We ran rSCAN on W3MoSe8 [P-6m2, No. 187] (lattice parameters set to W3MoS8 values) and found that its electron effective mass is 0.37 m₀.
We ran LDA on SnSiO4 [C2] and found that its mean atomic volume is 16.6 Å³ per atom.
When IrSi [P213] is calculated with PBEsol, the E_form is -0.66 eV/atom. As measured, IrSi (Pnma) has a formation enthalpy of -129 kJ/mol.
We ran PBEsol on BiScO3 [P4mm] (at 8 GPa) and found that its mean atomic volume is 13.1 Å³ per atom. As measured, BiScO3 (C2) at ambient pressure has a volume of 13.73 Å³/atom (diffraction).
When WCrTe4 [P-6m2] (-1.2% biaxial strain in the (0001) plane) is calculated with rev-vdW-DF2 (remark: doubtful: the run may have ended in a false, metastable or unconverged electronic or spin state), the computed Eg is 0.00 eV.
We ran LDA on NbMoCSi [R3m, No. 160] ((11-20) plane strained biaxially by -3.6%, remaining dimensions unchanged) and found that its electronic DOS in a window of about ±0.2 eV centered on the Fermi energy is 0.763 states/eV per atom and its mean magnitude of the group velocity on the Fermi surface is 3.725 10⁵ m/s.
We ran RPBE on MgZnO2 [P-4m2, No. 115] (+1.2% biaxial strain parallel to (100)) and found that its mean atomic volume is 12.8 Å³ per atom.
When YSc [P-6m2, No. 187] (-1.2% biaxial strain parallel to (0001)) is calculated with SCAN, the computed Eg is 0.00 eV.
When Sn3MoS8 [P-6m2, No. 187] is calculated with r²SCAN+D3(BJ)-ATM+SOC, the mean atomic volume is 21.6 Å³ per atom.
When Na2PdC2 [P-3m1] (at 5 GPa) is calculated with BLYP (remark: doubtful), the hole eff. mass (directional harmonic avg.) is 1.859 m₀.
We ran PBE on a sheet of Ti2SSe3 (on the lattice of Sn2SSe3) and found that its hole eff. mass (directional harmonic avg.) is 0.207 m₀.
We ran MACE-MPA-0 (machine-learned potential) on Zr7Co6 [R-3m, No. 166] and found that its incompressibility is 136 GPa.
When TiVSi2 [Pmm2, No. 25] is calculated with PBE, the E_form is -0.41 eV/atom.
We ran r2SCAN on ZrMoC2 [P4/mmm] (+1.5% biaxial strain in the (001) plane) and found that its mean atomic volume is 11.9 Å³ per atom.
We ran PBE on Pb2Mn2PAs [Pmm2, No. 25] and found that its electronic DOS in a window of about ±0.2 eV centered on the Fermi energy is 0.661 states/eV per atom and its largest local spin magnetic moment μ_spin is 2.915 μB.
When SnCdO2 [Cm, No. 8] (ordered Cm structure with 33% unlike-atom pairs) is calculated with PBE+D3(BJ), the E_form is -1.04 eV/atom.
We ran PBE0@PBE on Ba2HfS4 [I4/mmm, No. 139] and found that its computed Eg is 2.51 eV.
When RuNiCu2 [R3m, No. 160] is calculated with MACE-MPA-0 (machine-learned potential), the incompressibility is 176 GPa.
We ran SevenNet-0 (machine-learned potential) on SrRuO3 [I4/mcm] (+1.2% uniaxial strain along [100]) and found that its mean atomic volume is 12.6 Å³ per atom. Experimentally, unstrained SrRuO3 (Pnma) has a volume of 12.08 Å³/atom (diffraction).
When Hf5CuSn3 [P63/mcm, No. 193] (uniaxially strained by -1.2% along [0001]) is calculated with PBEsol, the electronic DOS in a window of about ±0.4 eV centered on the Fermi energy is 0.694 states/eV per atom, the ΔE vs. the undeformed cell is 2.032 meV/atom and the longitudinal stress in uniaxial tension (+) or compression (−) is -2.719 GPa.
We ran PBEsol on monoclinic LaTaO4 (uniaxially strained by +1.5% along [100], zero transverse strain) and found that its computed min. direct gap is 3.524 eV.
When Ruddlesden-Popper Sr2SnO4 [I4/mmm, No. 139] (-0.8% biaxial strain parallel to (110)) is calculated with r2SCAN (remark: doubtful), the hole eff. mass (directional harmonic avg.) is 1.393 m₀.
When α-Ge (at 1.5 GPa) is calculated with LDA, the mean atomic volume is 21.7 Å³ per atom. Experimentally, Ge (Fd-3m) at ambient pressure has a volume of 22.63 Å³/atom (diffraction).
We ran LDA on LaYAl2O6 [R32, No. 155] (remark: doubtful: it includes the strain energy of another functional's geometry) and found that its E_form is -3.69 eV/atom.
When a nanosheet of WMoO6 (under an in-plane biaxial strain of +2.4%) is calculated with r2SCAN (remark: doubtful), the ionization potential (IP) is 8.73 eV.
When Pt2PdIrSi4 [Pm, No. 6] is calculated with PBEsol, the E_form is -0.74 eV/atom.
When ZrW3Si4 [Pmm2, No. 25] is calculated with SCAN, the electronic DOS in a window of about ±0.2 eV centered on the Fermi energy is 0.398 states/eV per atom.
We ran PBEsol on vacancy-ordered double perovskite Cs2PtCl6 ((001) plane strained biaxially by +1.5%, remaining dimensions unchanged) and found that its ΔE vs. the undeformed cell is 0.684 meV/atom and its ⟨σ∥⟩ (tension positive) is 0.369 GPa.
When PbHg4S5 [Imm2, No. 44] is calculated with PBE, the computed min. direct gap is 0.809 eV.
When CuI [P3m1] (-2% biaxial strain in the (0001) plane) is calculated with r²SCAN+D3(BJ), the relative change in the (0001) interplanar spacing is 0.860 %.
When GeSiO4 [C2] (+1.5% biaxial strain in the (001) plane) is calculated with PBE, the lattice parameter a is 5.120 Å, the b-axis lattice constant is 9.130 Å, the unit-cell edge length c is 8.511 Å, the calculated density is 2.751 g cm⁻³, the average nearest-neighbor distance ⟨dNN⟩ is 1.658 Å and the shortest O nearest-neighbour distance is 1.618 Å.
When Ba3ZrTi2O9 [Pmm2, No. 25] (at 4 GPa) is calculated with PBE, the mean atomic volume is 13.6 Å³ per atom.